Calculations on Al2AsSb (R3m) with DFT (PBEsol) yield a reciprocal of the direction-averaged inverse hole effective mass of 0.191 m_0.
Calculations on Janus SnSSe (P3m1) (+1.5% biaxial strain in the (0001) plane) with PET-MAD-S 1.6+D3(BJ) (machine-learned potential) yield a volume per atom of 24.8 Å³/atom.
Calculations on rock-salt titanium mononitride (+1.5% biaxial strain in the (001) plane) with DFT (PBE) (remark: without LO-TO splitting) yield a maximum zone-center phonon frequency (no LO-TO splitting) of 519 cm^-1.
Calculations on Ge1 O4 Ti1 (P-42_1m, #113) (on the lattice of GeSiO4) with RPBE yield an electron effective mass of 1.23 m_0.
With r2SCAN meta-GGA, we obtain for In3PSb2 (I4/mmm) (at 3 GPa) a volume per atom of 24.8 Å³/atom.
Calculations on PtTl4 (Im-3m) (at 3 GPa) with DFT (PBE) yield a DOS within ~0.2 eV of E_F of 0.593 states/eV per atom.
With vdW-DF2, we obtain for double perovskite Ba2CoMoO6 (at 10 GPa) a volume per atom of 13.3 Å³/atom. Measurements on Ba2CoMoO6 (Fm-3m) at ambient pressure find a volume of 13.22 Å³/atom (diffraction).
Calculations on willemite-II silicon nitride (I-43d, #220) with r2SCAN meta-GGA yield a Voigt–Reuss–Hill shear modulus of 164.7 GPa, an aggregate Young's modulus Y (VRH) of 411.7 GPa, an elastic stiffness c11 of 406.9 GPa, an elastic stiffness c12 of 208.0 GPa and an elastic stiffness c44 of 230.9 GPa. Measurements on Si3N4 (hexagonal) find a Young's modulus of 320 GPa (ceramic). Measurements on Si3N4 (phase not stated) find a shear modulus of 122 GPa (ceramic, hot-pressed, ultrasonic pulse).
With r2SCAN meta-GGA, we obtain for La2Al3In (Pmm2) a DOS within ~0.2 eV of E_F of 0.476 states/eV per atom.
Calculations on a sheet of Ga2 S1 Te2 (on the lattice of In2Te2S) with HSEsol (remark: doubtful: this k-mesh is coarse for a metal) yield a work function of 5.84 eV.
With MACE-MPA-0 (machine-learned potential), we obtain for Al1 Ga1 In1 O6 Sc1 (R3, #146) (+0.75% uniaxial strain along [0001]) a volume per atom of 10.9 Å³/atom.
With rigid-ion Morse (force field), we obtain for ordered Ge0.5Si0.5O2 (Cmmm, #65) (+0.75% biaxial strain in the (001) plane) a lowest optical phonon frequency at Γ (imaginary shown as negative) of 198.7 cm^-1.
Calculations on the Hf-Nb compound HfNb (P2_1/m, #11) with vdW-DF yield a volume per atom of 20.7 Å³/atom.
With DFT (PBEsol), we obtain for C1 Cr1 N2 Nb2 (Imm2, #44) a DOS within ~0.2 eV of E_F of 0.460 states/eV per atom, a near-E_F spin polarization of 13.03 % and a maximum atom-resolved spin moment of 1.904 μB.
Calculations on 39R-silicon carbide (+1.5% uniaxial strain along [0001]) with DFT (PBEsol) yield an electron effective mass of 0.49 m_0. In experiments on unstrained SiC (alpha, wurtzite, P63mc), the electron mass is 0.6 m_e (300 K).
With PET-OMAD-S+D3(BJ) (machine-learned potential), we obtain for zirconium platinum sulfide (ZrPtS4) (P2/m, #10) (on the lattice of TiPtS4) a lowest optical phonon frequency at Γ (imaginary shown as negative) of -93.67 cm^-1.
Calculations on magnesium mercury zinc sulfide (MgHgZnS3) (P3m1, #156) with DFT (PBEsol) yield a reciprocal of the direction-averaged inverse hole effective mass of 0.328 m_0.
Calculations on germanium monotelluride (P6_3/mmc, #194) with r²SCAN+rVV10 yield an enthalpy of formation of 0.04 eV atom⁻¹. Experimentally, GeTe (R3m) has a formation enthalpy of -7.8 kcal/mol, or -0.169 eV/atom (298 K).
Calculations on indium(III) fluoride (R-3c, #167) with PBE0@PBE yield a calculated smallest direct gap of 7.209 eV. In experiments on it, the band gap is 8.2 eV.
Calculations on ordered CdS0.5Se0.5 (Cm, #8) (+1% biaxial strain in the (100) plane) with DFT (PBE) yield a volume per atom of 27.9 Å³/atom.
With HSEsol, we obtain for HgGa2S4 (P-42m) a calculated smallest direct gap of 2.073 eV. As measured, HgGa2S4 (thiogallate, I-4) has a smallest direct gap of 2.84 eV (300 K, optical).
Calculations on a sheet of Ge1 Pb3 S1 Se2 Te1 with r2SCAN meta-GGA (remark: doubtful) yield a VBM depth below vacuum of 4.74 eV.
Calculations on barium palladium antimonide (BaPd2Sb2) (P4/mmm, #123) (+1% biaxial strain in the (001) plane) with r2SCAN meta-GGA yield a volume per atom of 26.1 Å³/atom.
Calculations on cesium tin sulfide (Cs4SnS4) (P-43m, #215) with PET-MAD-S 1.6 (machine-learned potential) yield a volume per atom of 38.4 Å³/atom.